MgPt6Zn [Fm-3m] by r2SCAN => density 17.48 g/cm³, mean distance to the nearest neighbour 2.766 Å, lattice constant a 7.823 Å, mean distance from the Zn site to its 12 nearest neighbours 2.766 Å
KIrTe2 [P63/mmc] by r2SCAN => density 7.130 g/cm³, mean distance to the nearest neighbour 2.902 Å, lattice constant a 4.107 Å, lattice constant c 15.52 Å, mean distance from the K site to its 6 nearest neighbours 3.509 Å
CsKRb2Ag4Te4 [I4mm] by r2SCAN => density 5.348 g/cm³, mean distance to the nearest neighbour 3.163 Å, lattice constant a 6.951 Å, lattice constant c 16.51 Å, mean distance from the Ag site to its 4 nearest neighbours 2.960 Å
MgLuZn [P-62m] by PBEsol => density 7.049 g/cm³, mean distance to the nearest neighbour 2.828 Å, lattice constant a 7.257 Å, lattice constant c 4.101 Å, mean distance from the Lu site to its 15 nearest neighbours 3.323 Å
Cu2InGaSe4 [I-42m] by r2SCAN => density 5.632 g/cm³, mean distance to the nearest neighbour 2.441 Å, lattice constant a 5.709 Å, lattice constant c 11.36 Å, mean distance from Se to its 4 nearest neighbours 2.471 Å
BGa4P4Sb [R3m] by r2SCAN => density 4.425 g/cm³, mean distance to the nearest neighbour 2.324 Å, lattice constant a 3.832 Å, lattice constant c 47.40 Å, mean distance from the B site to its 4 nearest neighbours 2.281 Å
Mg2AlB6 [R-3m] by r2SCAN => density 2.867 g/cm³, mean distance to the nearest neighbour 1.978 Å, lattice constant a 5.282 Å, lattice constant c 10.10 Å, mean distance from Al to its 12 nearest neighbours 2.434 Å, mean distance from Mg to its 12 nearest neighbours 2.437 Å
In4BrCl3 [Cm] by PBEsol => density 4.739 g/cm³, mean distance to the nearest neighbour 2.863 Å, lattice constant a 8.625 Å, lattice constant b 8.833 Å, lattice constant c 6.337 Å, β of the conventional cell 110.4 °
AgZnSbO4 [I-4] by HSE06 => density 4.973 g/cm³, mean distance to the nearest neighbour 1.962 Å, lattice constant a 5.339 Å, lattice constant c 8.410 Å, mean distance from the Sb site to its 4 nearest neighbours 1.873 Å
LiS8 [C2/m] by rVV10 => density 2.268 g/cm³, mean distance to the nearest neighbour 1.997 Å, lattice constant a 10.36 Å, lattice constant b 7.759 Å, lattice constant c 5.234 Å, β of the conventional cell 113.5 °
LaSc4P4As [Imm2] by r2SCAN => density 4.085 g/cm³, mean distance to the nearest neighbour 2.696 Å, lattice constant a 3.880 Å, lattice constant b 5.569 Å, lattice constant c 19.47 Å, mean distance from La to its 6 nearest neighbours 2.867 Å
TaRu5Al4 [P4/mmm] by r2SCAN => density 9.531 g/cm³, mean distance to the nearest neighbour 2.603 Å, lattice constant a 3.044 Å, lattice constant c 14.94 Å, mean distance from the Ta site to its 14 nearest neighbours 2.830 Å
Ta4BN [I-4m2] by r2SCAN => density 14.69 g/cm³, mean distance to the nearest neighbour 2.126 Å, lattice constant a 4.439 Å, lattice constant c 8.594 Å, mean distance from the B site to its 6 nearest neighbours 2.201 Å
HfSn2 [I4/mmm] by r2SCAN => density 10.20 g/cm³, mean distance to the nearest neighbour 3.074 Å, lattice constant a 3.740 Å, lattice constant c 9.679 Å, mean distance from the Hf site to its 10 nearest neighbours 3.114 Å
Y4Ga2O [I4/mmm] by PBEsol => density 5.431 g/cm³, mean distance to the nearest neighbour 2.575 Å, lattice constant a 4.496 Å, lattice constant c 15.46 Å, mean distance from the Ga site to its 9 nearest neighbours 3.129 Å
AgPtPd2 [P4/mmm] by r2SCAN => density 13.82 g/cm³, mean distance to the nearest neighbour 2.775 Å, lattice constant a 4.029 Å, lattice constant c 3.818 Å, mean distance from the Ag site to its 12 nearest neighbours 2.800 Å
Cd6BeS7 [R3m] by PBEsol => density 4.645 g/cm³, mean distance to the nearest neighbour 2.427 Å, lattice constant a 4.016 Å, lattice constant c 69.73 Å, mean distance from the Be site to its 4 nearest neighbours 2.299 Å
BaY [P-3m1] by PBEsol => density 4.699 g/cm³, mean distance to the nearest neighbour 3.632 Å, lattice constant a 3.837 Å, lattice constant c 12.54 Å, mean distance from the Y site to its 12 nearest neighbours 3.735 Å
ScRhGe [P-62m] by r2SCAN => density 7.441 g/cm³, mean distance to the nearest neighbour 2.613 Å, lattice constant a 6.663 Å, lattice constant c 3.840 Å, mean distance from the Rh site to its 12 nearest neighbours 2.841 Å; vs observed: a = 6.672, c = 3.794 Å
NaLiAl2O4 [R-3m], 2 + 2 superlattice by r2SCAN => density 3.546 g/cm³, mean distance to the nearest neighbour 1.993 Å, lattice constant a 2.829 Å, lattice constant c 59.94 Å, mean distance from Li to its 6 nearest neighbours 2.113 Å, mean distance from Na to its 6 nearest neighbours 2.314 Å
Ba4Tl3InBi4 [Cm] by PBEsol => density 7.569 g/cm³, mean distance to the nearest neighbour 3.232 Å, lattice constant a 23.88 Å, lattice constant b 4.899 Å, lattice constant c 8.479 Å, β of the conventional cell 110.8 °
CdGeP2 [P-4m2] by r2SCAN => density 4.559 g/cm³, mean distance to the nearest neighbour 2.410 Å, lattice constant a 3.888 Å, lattice constant c 5.952 Å, mean distance from the Cd site to its 4 nearest neighbours 2.531 Å; vs observed: CdGeP2 (chalcopyrite, I-42d): density 4.48 g/cm³
NbAuPd [Cmme] by r2SCAN => density 13.14 g/cm³, mean distance to the nearest neighbour 2.814 Å, lattice constant a 4.012 Å, lattice constant b 4.014 Å, lattice constant c 12.44 Å, mean distance from the Pd site to its 12 nearest neighbours 2.817 Å
SrCaAlTaO6 [F-43m] by r2SCAN => density 6.208 g/cm³, mean distance to the nearest neighbour 2.069 Å, lattice constant a 7.729 Å, mean distance from Sr to its 12 nearest neighbours 2.733 Å, mean distance from Ca to its 12 nearest neighbours 2.733 Å
Sc2SeS2 [Fdd2] by PBEsol => density 3.623 g/cm³, mean distance to the nearest neighbour 2.557 Å, lattice constant a 10.29 Å, lattice constant b 22.21 Å, lattice constant c 7.477 Å, mean distance from S to its 4 nearest neighbours 2.567 Å
CsKPdI3Cl [Pm] by HSE06 => density 3.740 g/cm³, mean distance to the nearest neighbour 2.786 Å, lattice constant a 7.811 Å, lattice constant b 4.750 Å, lattice constant c 8.359 Å, β of the conventional cell 96.15 °
KSrBiBr6 [P312] by r2SCAN => density 3.809 g/cm³, mean distance to the nearest neighbour 2.948 Å, lattice constant a 7.663 Å, lattice constant c 6.988 Å, mean distance from the K site to its 6 nearest neighbours 3.323 Å
PbSi5 [Imm2] by r2SCAN => density 4.234 g/cm³, mean distance to the nearest neighbour 2.396 Å, lattice constant a 3.991 Å, lattice constant b 11.99 Å, lattice constant c 5.698 Å, mean distance from the Pb site to its 4 nearest neighbours 2.637 Å
Zr4PdAg [P4/mmm] by r2SCAN => density 7.753 g/cm³, mean distance to the nearest neighbour 2.957 Å, lattice constant a 3.302 Å, lattice constant c 11.37 Å, mean distance from the Ag site to its 8 nearest neighbours 3.017 Å
Hg4SiGe3Se4 [Cm] by PBEsol => density 7.904 g/cm³, mean distance to the nearest neighbour 2.654 Å, lattice constant a 10.98 Å, lattice constant b 7.456 Å, lattice constant c 7.004 Å, β of the conventional cell 90.14 °
CuRhPt4Al6 [I4/mmm] by r2SCAN => density 10.81 g/cm³, mean distance to the nearest neighbour 2.548 Å, lattice constant a 4.080 Å, lattice constant c 20.46 Å, mean distance from the Cu site to its 8 nearest neighbours 2.588 Å
Ag2Ni2AsP [P4mm] by r2SCAN => density 8.096 g/cm³, mean distance to the nearest neighbour 2.394 Å, lattice constant a 3.858 Å, lattice constant c 6.049 Å, mean distance from the Ag site to its first shell of neighbours 2.904 Å